{"compound": "AgCuNi6Co4", "space_group": "I4/mmm", "method": "EAM (force field)", "atomic volume [Å3/atom]": 11.7}
{"compound": "OsHBr6", "space_group": "C2/m", "system": "at 2 GPa", "method": "r2SCAN+D3(BJ)", "atomic volume [Å3/atom]": 24.2}
{"compound": "AlGaPd2Zn4", "space_group": "P-6m2", "method": "r²SCAN", "atomic volume [Å3/atom]": 15.4}
{"compound": "K5RbP2", "space_group": "P3m1", "system": "+0.75% biaxial strain in the (0001) plane", "method": "LDA", "atomic volume [Å3/atom]": 33.1}
{"compound": "TiN", "space_group": "P63/mmc", "system": "started as wurtzite", "method": "GFN1-xTB (tight binding)", "remark": "doubtful: it relaxed to a cell whose proportions differ from the given one's by over 8%", "atomic volume [Å3/atom]": 10.3, "lab value": "TiN (Fm-3m): volume 9.51 Å³/atom (diffraction)"}
{"compound": "In4PAsBi2", "space_group": "P-42m", "method": "GGA-PBEsol", "atomic volume [Å3/atom]": 32.0}
{"compound": "PtVHf2", "space_group": "P4/mmm", "method": "GGA-PBEsol", "atomic volume [Å3/atom]": 17.3}
{"compound": "AlBP2", "space_group": "P3m1", "system": "at 10 GPa", "method": "GGA-PBEsol", "atomic volume [Å3/atom]": 14.5}
{"compound": "CsRbLi4BiSb", "space_group": "Pmm2", "system": "at 8 GPa", "method": "PBEsol+D3", "atomic volume [Å3/atom]": 22.5}
{"compound": "Sn2Ge3Si3", "space_group": "Amm2", "method": "GFN1-xTB (tight binding)", "atomic volume [Å3/atom]": 25.2}
{"compound": "Lu3ScC2Cl4", "space_group": "Pm", "method": "r2SCAN+D3(BJ)", "atomic volume [Å3/atom]": 19.5}
{"compound": "Cu2LaCaAs2", "space_group": "P-3m1", "method": "r2SCAN+rVV10", "atomic volume [Å3/atom]": 20.4}
{"compound": "In5P2As2Sb", "space_group": "Cm", "method": "PET-OMAD-S (machine-learned potential)", "atomic volume [Å3/atom]": 28.2}
{"compound": "AuSb", "space_group": "Fm-3m", "method": "LAK", "atomic volume [Å3/atom]": 25.1}
{"compound": "CdPb6STe6", "space_group": "R3m", "system": "-0.75% biaxial strain in the (0001) plane", "method": "GGA-PBEsol", "atomic volume [Å3/atom]": 31.0}
{"compound": "Ag2Te", "space_group": "P212121", "method": "GGA-PBEsol", "atomic volume [Å3/atom]": 22.0, "lab value": "Ag2Te (P21/c): volume 22.56 Å³/atom (297 K, diffraction)"}
{"compound": "Pt2Mg2Ca", "space_group": "I4/mmm", "method": "N12", "atomic volume [Å3/atom]": 20.2}
{"compound": "NaCuHgSnSSe3", "space_group": "P1", "method": "LDA", "atomic volume [Å3/atom]": 25.1}
{"compound": "Y3Mg5", "space_group": "I4/mmm", "method": "r²SCAN", "atomic volume [Å3/atom]": 26.2}
{"compound": "Mo5Sc", "space_group": "C2/m", "method": "r²SCAN", "atomic volume [Å3/atom]": 16.2}
{"compound": "ScSe", "space_group": "P-6m2", "method": "MS-PBEl", "atomic volume [Å3/atom]": 21.0, "lab value": "ScSe (Fm-3m): volume 20.09 Å³/atom (diffraction)"}
{"compound": "IrCdRbH6", "space_group": "F-43m", "method": "r²SCAN", "atomic volume [Å3/atom]": 11.8}
{"compound": "ZrPbO3", "space_group": "P21/m", "system": "at 4 GPa", "method": "r²SCAN", "atomic volume [Å3/atom]": 13.5, "lab value": "ZrPbO3 (Pbam) at ambient pressure: volume 14.25 Å³/atom (300 K, diffraction)"}
{"compound": "Zn4HgSeTe4", "space_group": "Cm", "system": "+0.75% biaxial strain in the (001) plane", "method": "r²SCAN", "atomic volume [Å3/atom]": 28.7}
{"compound": "rammelsbergite (NiAs2)", "space_group": "Pnnm", "method": "GGA-PBEsol", "atomic volume [Å3/atom]": 16.0, "lab value": "volume 16.29 Å³/atom (diffraction)"}
{"compound": "tetragonal scheelite VBiO4", "system": "+1.5% biaxial strain in the (110) plane", "method": "PET-OMAD-S+D3(BJ) (machine-learned potential)", "atomic volume [Å3/atom]": 12.5, "lab value": "unstrained VBiO4 (Pbcn): volume 13.51 Å³/atom (diffraction)"}
{"compound": "zinc-blende BP", "space_group": "F-43m", "method": "GFN1-xTB (tight binding)", "atomic volume [Å3/atom]": 12.0, "lab value": "volume 11.68 Å³/atom (diffraction)"}
{"compound": "Zn3CdS3Te", "space_group": "P3m1", "system": "-0.75% uniaxial strain along [1-100]", "method": "Stillinger-Weber (force field)", "atomic volume [Å3/atom]": 23.2}
{"compound": "TaBa2RbO5", "space_group": "Immm", "system": "-1.6% biaxial strain in the (010) plane", "method": "SevenNet-l3i5+D3(BJ) (machine-learned potential)", "atomic volume [Å3/atom]": 17.7}
{"compound": "scheelite VLuO4", "system": "at 5 GPa", "method": "HSE06", "atomic volume [Å3/atom]": 11.0, "lab value": "VLuO4 (I41/amd) at ambient pressure: volume 12.80 Å³/atom (298 K, diffraction)"}
{"compound": "LuF3", "space_group": "Pm-3m", "system": "started as Pm-3m", "method": "r2SCAN+D3(BJ)-ATM", "atomic volume [Å3/atom]": 19.3}
{"compound": "CSe2", "space_group": "C2221", "method": "GGA-PBEsol", "atomic volume [Å3/atom]": 20.2}